| Formula | Space group | Case | Functional | Remark | Result | measured |
|---|---|---|---|---|---|---|
| SnLiSr | P6₃/mmc | (0001)-plane biaxial strain: +0.5% | PBEsol+SOC | doubtful | density of states within about 0.4 eV of the Fermi level 0.225 states/eV per atom | - |
| LuAlO3 | I4/mcm | - | DFT (PBE) | - | volume 10.0 Å³ per atom | - |
| MoZrBa₂O₆ | Fm3̄m | [111] axis strained uniaxially by -2.4% | DFT (LDA) | doubtful | largest spin moment on one atom 0.001 μB | - |
| wurtzite SiGe | P63mc | - | GW (G0W0 from PBE) | - | computed band gap 0.89 eV | Si0.5Ge0.5 (alloy, amorphous): optical gap = 1.43 eV (film, hydrogenated a-Si,Ge:H, about 50 at.% Ge, magnetron sputtered, Tauc plot) |
| wurtzite MgSe | P6₃mc | - | HSE06@PBE | - | computed band gap 3.44 eV | MgSe (zincblende, F-43m): band gap = 4.0 eV |
| SnHfGe₂O₈ | Cmm2 | (001)-plane biaxial strain: +1.5% | DFT (PBEsol) | - | longest distance from Ge to its first shell of neighbours 1.989 Å; strain normal to the (001) plane -0.914 % | - |
| tetragonal HfO₂ | - | - | DFT (LDA) | - | volume 10.6 Å³ per atom | HfO2 (P21/c): volume = 11.53 Å³/atom (diffraction) |
| Nb₃TaC₄ | Pmm2 | - | DFT (PBEsol) | - | formation energy -0.58 eV per atom | - |
| Zn₃Sr₂BaO₆ | C2 | - | DFT (LDA) | - | mean distance from the Zn site to its 4 nearest neighbours 1.930 Å | - |
| Bi₄TeSe | P3̄m1 | - | r2SCAN+D3(BJ) | - | density of states within about 0.4 eV of the Fermi level 0.445 states/eV per atom | - |
| ZnMg₂O₃ | P3̄m1 | biaxially strained by +2% in the (0001) plane, cell otherwise fixed | rigid-ion Morse (force field) | - | energy relative to the unstrained cell 8.464 meV/atom; mean in-plane stress, positive in tension 5.717 GPa | - |
| MoO2Br2 | Cc | - | DFT (LDA) | - | computed smallest direct gap 0.444 eV | - |
| AlCoLa₂O₆ | P4/mmm | biaxially strained by +2% in the (100) plane, cell otherwise fixed | MACE-MPA-0 (machine-learned potential) | - | energy relative to the unstrained cell 10.65 meV/atom; mean in-plane stress, positive in tension 7.170 GPa | - |
| anatase-type ZrO₂ | - | (110)-plane biaxial strain: -3% | PET-MAD-S 1.6+D3(BJ) (machine-learned potential) | - | energy relative to the unstrained cell 12.39 meV/atom; mean in-plane stress, positive in tension -4.717 GPa | - |
| SrBaHf2O6 | Fm-3m | - | SevenNet-l3i5 (machine-learned potential) | - | bulk modulus 161 GPa | - |
| FeLaO₂S | P4/mmm | - | PET-OMat-S (machine-learned potential) | - | lowest optical phonon at the zone centre (negative if imaginary) -198.0 cm⁻¹ | - |
| Zr₂AlLiSe₆ | Pmm2 | under 2 GPa | DFT (PBEsol) | - | density 4.502 g/cm³; mean distance to the nearest neighbour 2.442 Å; mean distance from the Al site to its 4 nearest neighbours 2.398 Å | - |
| Cd₄S₃Se | P3m1 | - | hybrid DFT (HSE06) | - | computed smallest direct gap 1.776 eV | - |
| Ag2CuSn | Pmn21 | at 8 GPa | DFT (PBE) | - | density of states within about 0.2 eV of the Fermi level 0.247 states/eV per atom | - |
| Ni₉PtFe₂ | P4/mmm | (100)-plane biaxial strain: +4.5% | revTPSS | - | density of states within about 0.4 eV of the Fermi level 1.022 states/eV per atom; spin polarisation near the Fermi level -55.25 %; largest spin moment on one atom 2.918 μB | - |
| post-perovskite Ga₂O₃ | - | - | r2SCAN+D4 | - | energy relative to the C2/m structure 269.5 meV/atom | - |
| stannite Cu2CdSiTe4 | I-42m | +1.6% uniaxial strain along [110] | WC | - | computed smallest direct gap 0.252 eV | - |
| LiTlSnSb2 | P-4m2 | - | SCAN | - | density of states within about 0.2 eV of the Fermi level 0.291 states/eV per atom | - |
| TaAlO₄ | Cmmm | applied [100]–[001] shear of +3.6% | DFT (PBE) | without LO-TO splitting | highest zone-center phonon 822 cm⁻¹ | - |
| VTaS₅ | P2₁/m | - | DFT (PBEsol) | - | density 3.615 g/cm³; mean distance to the nearest neighbour 2.181 Å; lattice constant a 5.793 Å; lattice constant b 4.393 Å; lattice constant c 14.16 Å; β of the conventional cell 90.26 ° | - |
| GaIn₃P₄ | Pmmm | under 3 GPa | DFT (PBEsol) | - | volume 19.0 Å³ per atom | - |
| Ga₂TeSe | P6̄m2 | - | r2SCAN+rVV10 | - | electron effective mass 0.10 electron masses | - |
| AlGa₃N₄ | P4̄3m | [111] axis strained uniaxially by +1% | GW (G0W0 from PBEsol) | - | computed band gap 3.28 eV | Al0.25Ga0.75N (alloy): optical gap = 4.2 eV (film, nanostructure, 10 K, approximate absorption edge, waveguide layer in GaN quantum dot heterostructure, photoluminescence excitation) |
| Pt₅Ca | P6/mmm | (112̄0)-plane biaxial strain: +1% | DFT (r2SCAN) | - | density of states within about 0.2 eV of the Fermi level 0.555 states/eV per atom | - |
| GaSb3Se2Te4 | Pm | - | PET-OMat-S+D3(BJ) (machine-learned potential) | - | volume 28.1 Å³ per atom | - |
| CdMn | Pm3̄m | - | RPBE | not the ground state; without LO-TO splitting | highest zone-center phonon 160 cm⁻¹ | - |
| TaReS3Te | P3m1 | - | DFT (LDA) | - | density of states within about 0.2 eV of the Fermi level 0.609 states/eV per atom | - |